Computed values

r2SCAN run on Ni4ZnGa6Ge2 (R-3m) finished: magnetic moment per atom = 0.00 μB/atom
r2SCAN run on Co3 Fe1 Mn4 (#71) finished: magnetic moment per atom = 0.00 μB/atom
r²SCAN+rVV10 run on In3 Mg1 Rh1 Tb1 (#51) finished: ΔEf = -0.60 eV/atom
r2SCAN run on Ho3Cu3AlSi2 (Amm2), (031) surface finished: specific surface energy = 1.52 J/m2
r2SCAN run on Cu2 S1 Se1(102) surface (#115) finished: specific surface energy = 0.50 J/m2
HSE06 run on Sn3O4 (P21/c) finished: calculated minimum direct band gap = 2.76 eV, calculated Eg (with SOC) = 2.48 eV; vs experiment: Sn3O4 (P21/c): band gap = 2.61 eV (nanostructure, diffuse reflectance)
HSE06 run on enargite-type Cu3PS4 finished: calculated bandgap energy = 2.26 eV
r²SCAN+rVV10 run on Bi1 Cd1 O6 Sb1 (#149) finished: ρ = 7.48 g/cm3, formation energy with respect to competing phases = 75 meV per atom, cohesive energy = 3.95 eV/atom
r2SCAN run on Ru2 Si1 Zr1 (#225) finished: cell volume per atom = 14.7 Å³/atom
r2SCAN run on TbFeSi (P4/nmm) finished: shear elastic modulus = 48 GPa, Young's modulus = 123 GPa
r2SCAN run on Ga1 Mo2 N1 (#187) finished: magnetic moment per atom = 0.00 μB/atom
HSE06 run on Mo1 O3 Sc1 (#2) finished: ΔEf = -2.65 eV/atom
r2SCAN run on As2 Ca1 Fe2 (#139) finished: magnetic moment per atom = 0.00 μB/atom
r²SCAN+rVV10 run on Ag2 Cs2 P5 Rb11 (#194) finished: cell volume per atom = 37.2 Å³/atom
r2SCAN run on SrPbAl4O2(BO3)4 (R-3) finished: cell volume per atom = 14.1 Å³/atom
r2SCAN run on Ca2 Ge4 Sc3 (#62) finished: shear elastic modulus = 41 GPa, Young's modulus = 104 GPa
r2SCAN run on Hg1 Pt1 (#123) finished: K0 = 164 GPa
DD-r²SCANH with spin-orbit coupling run on Cu3 Rb1 Se2 (#164) finished: calculated bandgap energy = 2.71 eV
r2SCAN run on As1 Ge1 Ni1(110) surface (#31), treated as non-magnetic finished: work function Φ = 4.80 eV
r2SCAN run on Mn1 Mo2 Si2(201) surface (#127) finished: work function Φ = 4.78 eV
r2SCAN run on In2 Sc3 Zr3(01-15) surface (#166) finished: specific surface energy = 1.60 J/m2
r2SCAN run on Zr10Ga4Sn3 (P31m) finished: magnetic moment per atom = 0.00 μB/atom
r²SCAN+U, with faces that a learned potential relaxed and DFT didn't run on Cu1 O2 Y1 (#194), face: (1 0 12) finished: formation energy of a 5 nm nanoparticle from MLIP-relaxed slabs (no DFT relaxation) = -2.523 eV/atom
r2SCAN run on N4 Zr3(001) surface (#63) (remark: may be polar) finished: specific surface energy = 1.69 J/m2